crystal & symmetry & theory & remark & result & experiment \\
\hline
ordered W0.375Mo0.625N & P3m1, #156 & PET-OMat-S (machine-learned potential) & without LO-TO splitting & ω_max(Γ) 624 cm-1 & - \\
Mg4CuSe5 & I4/mmm, #139 & SevenNet-0 (machine-learned potential) & - & formation energy -0.9 eV atom⁻¹ & - \\
GeTe & P6_3mc, #186 & r2SCAN & - & calculated bandgap 0.5 eV & GeTe (distorted rock salt, R3m): band gap 0.6 eV \\
Cs2AgMnF6 & Fm-3m, #225 & RPBE & - & net magnetic moment μ 0.4 μB/atom & - \\